Simulation summary

According to HSE06, PSbZn (P3m1, #156) has an average DOS within approximately ±0.2 eV of the Fermi level of 0.316 states/eV per atom and a mean magnitude of the group velocity on the Fermi surface of 8.829 10⁵ m/s.
According to PBEsol+SOC, MnMo4 (R-3m, #166) (remark: not the ground state) has an average DOS within approximately ±0.2 eV of the Fermi level of 1.042 states/eV per atom, a maximum atom-resolved spin moment of 2.346 μB and a maximum absolute m_orb over all atomic sites of 0.037 μB.
At the HSE06 level, AgGeP2 (I-42d) shows an average DOS within approximately ±0.2 eV of the Fermi level of 0.416 states/eV per atom.
According to LDA, Al6FeGa2 (P-62m, #189) has an average DOS within approximately ±0.2 eV of the Fermi level of 0.309 states/eV per atom, a spin polarization near the Fermi level of 8.97 % and a maximum atom-resolved spin moment of 0.394 μB.
At the r²SCAN+D3(BJ) level, CaCu2GaGe (I4mm) shows an average DOS within approximately ±0.2 eV of the Fermi level of 0.385 states/eV per atom.
According to LDA (VWN), AgLiPd2Zr2 (Amm2, #38) has an average DOS within approximately ±0.2 eV of the Fermi level of 0.572 states/eV per atom.
According to r2SCAN, AgAu2Ga (P4/mmm, #123) (using the Pd2AgGa cell parameters) has an average DOS within approximately ±0.2 eV of the Fermi level of 0.246 states/eV per atom, a mean magnitude of the group velocity on the Fermi surface of 11.19 10⁵ m/s, a Drude plasma energy ħω_p averaged over directions of 8.900 eV, an in-plane Drude plasma frequency of 9.056 eV, a c-axis unscreened plasma energy of 8.578 eV and a ρ × λ (directional average) of 8.627 10⁻¹⁶ Ω m².
At the r2SCAN level, Cu2Zn3 (P-3m1) (on the lattice of Cu2Al3) shows an average DOS within approximately ±0.2 eV of the Fermi level of 0.344 states/eV per atom, a Drude plasma energy ħω_p averaged over directions of 8.406 eV, an in-plane Drude plasma frequency of 8.544 eV, a c-axis unscreened plasma energy of 8.123 eV, a ρ × λ (directional average) of 7.700 10⁻¹⁶ Ω m² and a ρ0λ within the basal plane of 7.658 10⁻¹⁶ Ω m².
At the r2SCAN level, AlCu7 (P-6m2, #187) (using the Zn7Al cell parameters) shows an average DOS within approximately ±0.2 eV of the Fermi level of 0.353 states/eV per atom.
At the HISS level, CrMo3Ru2 (R-3m, #166) (+2.4% equibiaxial strain in (11-20)) shows an average DOS within approximately ±0.2 eV of the Fermi level of 0.534 states/eV per atom, an energy difference ΔE with respect to the unstrained lattice of 24.37 meV atom⁻¹ and a half-trace of the in-plane stress tensor (compression negative) of 10.91 GPa.
According to r2SCAN, AuGaSn (F-43m) (on the lattice of NiGaSn) has an average DOS within approximately ±0.2 eV of the Fermi level of 0.227 states/eV per atom, a mean magnitude of the group velocity on the Fermi surface of 11.49 10⁵ m/s, a Drude plasma energy ħω_p averaged over directions of 6.995 eV and a ρ × λ (directional average) of 12.69 10⁻¹⁶ Ω m².
At the PBEsol level, RuSnZr (P-62m, #189) shows an average DOS within approximately ±0.2 eV of the Fermi level of 0.591 states/eV per atom, a Voigt–Reuss–Hill shear modulus of 45.47 GPa, an E_VRH of 125.0 GPa, a single-crystal elastic constant C11 of 230.6 GPa, a single-crystal elastic constant C12 of 189.3 GPa and a single-crystal elastic constant C13 of 118.8 GPa.
At the LDA level, GaH3 (Immm) shows an average DOS within approximately ±0.2 eV of the Fermi level of 0.183 states/eV per atom and a mean magnitude of the group velocity on the Fermi surface of 4.606 10⁵ m/s.
At the BEEF-vdW level, ditantalum silicide (Ta2Si) (P4/nmm, #129) shows an average DOS within approximately ±0.2 eV of the Fermi level of 0.503 states/eV per atom.
At the optB88-vdW level, fcc palladium (+1.6% axial strain in the [111] direction) shows an average DOS within approximately ±0.2 eV of the Fermi level of 2.303 states/eV per atom, a mean magnitude of the group velocity on the Fermi surface of 2.784 10⁵ m/s, a Drude plasma energy ħω_p averaged over directions of 7.096 eV, an in-plane Drude plasma frequency of 7.228 eV, a c-axis unscreened plasma energy of 6.826 eV and a ρ × λ (directional average) of 4.396 10⁻¹⁶ Ω m². In the lab, unstrained Pd (Fm-3m) shows a plasma energy of 6.5 eV (crystalline, Drude fit), a plasma energy of 5.67 eV (from infrared Drude fit, optical) and a plasma energy of 5.46 eV (Drude fit by eye to infrared optical constants).
At the SCAN+rVV10 level, P2PbSi (I-42d, #122) (using the CdSiP2 cell parameters) shows an average DOS within approximately ±0.2 eV of the Fermi level of 0.246 states/eV per atom.
According to r2SCAN, Al2NiSrZn (I4mm, #107) (using the SrPtZnAl2 cell parameters) has an average DOS within approximately ±0.2 eV of the Fermi level of 0.592 states/eV per atom.
At the r2SCAN level, Al4Cu3W (Cmmm, #65) shows an average DOS within approximately ±0.2 eV of the Fermi level of 0.307 states/eV per atom.
At the HISS+SOC level, Au5Ta (C2/m, #12) (at 12 GPa) shows an average DOS within approximately ±0.2 eV of the Fermi level of 0.277 states/eV per atom.
According to r2SCAN, Cu3HgTi4 (I4/mmm, #139) has an average DOS within approximately ±0.2 eV of the Fermi level of 1.172 states/eV per atom.
According to r²SCAN+rVV10, CaSnZn2 (Fm-3m, #225) has an average DOS within approximately ±0.2 eV of the Fermi level of 0.243 states/eV per atom.
According to r2SCAN, MnMoTa8 (P-1, #2) (at 5 GPa) has an average DOS within approximately ±0.2 eV of the Fermi level of 0.860 states/eV per atom.
According to r²SCAN-L, LiPd2Pt (P4/mmm, #123) has an average DOS within approximately ±0.2 eV of the Fermi level of 0.851 states/eV per atom and a mean magnitude of the group velocity on the Fermi surface of 3.544 10⁵ m/s.
At the LDA+SOC level, CNiTi (P-62m, #189) shows an average DOS within approximately ±0.2 eV of the Fermi level of 0.402 states/eV per atom.